Calculated properties

DFT (PBEsol) run on Ag3 Na1 Se4 Zr1 (P-43m) finished: polycrystalline Poisson's ratio ν (Hill average) = 0.370, polycrystalline longitudinal elastic wave velocity vl = 3.099 km s⁻¹, shear sound speed (polycrystalline) = 1.407 km s⁻¹, θD^el = 157.8 K
HSE06 hybrid DFT run on Ba1 In5 Pt1 (P4/mmm), neutral Pt-on-In antisite (3-fold site), relative to the pure elements, supercell of 28 atoms (remark: doubtful: it includes the strain energy of another functional's geometry) finished: formation energy = 0.41 eV
r2SCAN meta-GGA run on Al1 N1(110) (P42/mnm), 13.1 Å thick finished: calculated lowest direct bandgap = 2.956 eV [experimental value: Al1 N1 (F-43m): smallest direct gap = 5.93 eV (film, spectroscopic ellipsometry)]
DFT (PBEsol) run on Au1 Ba1 Ge1 In2 (Fmm2) finished: volume per atom = 25.2 Å³ per atom
DFT (PBEsol) run on Ga1 Si1 V4 (P4/mmm) finished: calculated Eg = 0.00 eV
r2SCAN+D4 run on Al2 Cu2 S1 Te3 (C2), Sb-for-S substitution, on 1 of 4 sublattice sites (remark: doubtful: it includes the strain energy of another functional's geometry) finished: energy of substitution = 2.38 eV
r2SCAN meta-GGA run on Cd7 Se8 Zn1 (Cm), neutral vacant Se site (site 2 of 8), relative to the pure elements, supercell of 32 atoms finished: formation energy = 3.02 eV
optPBE-vdW run on Al1 Ir7 (Fm-3m), neutral vacant Al site, supercell of 32 atoms, under aluminum-rich conditions (remark: doubtful) finished: formation energy = 3.09 eV
HSE06 hybrid DFT run on Co1 Ni4 Pt4(100) (I4/mmm), 4.0 Å thick finished: near-Fermi-level density of states (DOS, window half-width ≈ 0.2 eV) = 0.265 states/eV per atom, spin polarisation in the vicinity of the Fermi level = -0.91 %, maximum spin magnetic moment on a single atom = 2.503 Bohr magnetons
optB88-vdW run on Au2 K1 Rb3 Sb2 (Pm), Cs-for-Rb substitution (site 1 of 3), on 1 of 12 sublattice sites finished: calculated max. energy gap near EF = 0.981 eV, calculated highest occupied to lowest unoccupied eigenvalue gap = 0.981 eV
r2SCAN+rVV10 run on Cr3 V5(110) (P4/mmm), 10.2 Å thick finished: calculated Eg = 0.00 eV
PET-OMAD-S (machine-learned potential) run on Cu2 Pb1 S4 Zn1 (Pmn21) finished: G_Hill = 22.27 GPa, aggregate Young's modulus Y (VRH) = 60.25 GPa, frequency of the highest optical mode at Γ in the computed cell = 317.1 cm-1, polycrystalline Poisson's ratio ν (Hill average) = 0.353, polycrystalline longitudinal elastic wave velocity vl = 4.241 km s⁻¹, shear sound speed (polycrystalline) = 2.023 km s⁻¹
HSE06 hybrid DFT run on Pt1 Sc1 Ti1 (P-62m) (remark: doubtful: it includes the strain energy of another functional's geometry) finished: formation energy per atom = -1.00 eV per atom
DFT (PBEsol) run on Bi1 Ca1 Mg2 P1 (P3m1) finished: harmonic mean of the directional hole effective masses = 0.206 m_0, G_Hill = 30.07 GPa, aggregate Young's modulus Y (VRH) = 74.31 GPa, second-order elastic constant C11 = 86.62 GPa, second-order elastic constant C12 = 34.54 GPa
r2SCAN+rVV10 run on Ba2 Fe1 O6 Ti1 (Fm-3m), Zr-for-Ti substitution, on 1 of 4 sublattice sites finished: near-Fermi-level density of states (DOS, window half-width ≈ 0.4 eV) = 0.151 states/eV per atom, spin polarisation in the vicinity of the Fermi level = 91.60 %, total spin moment ms of the cell = 16 Bohr magnetons, maximum spin magnetic moment on a single atom = 3.711 Bohr magnetons
MS1 run on Ga6NP3As2 (Pm), neutral Ga-on-As antisite (site 1 of 2), 24-atom cell, from the pure elements (remark: doubtful: it includes the strain energy of another functional's geometry) finished: formation energy = 1.81 eV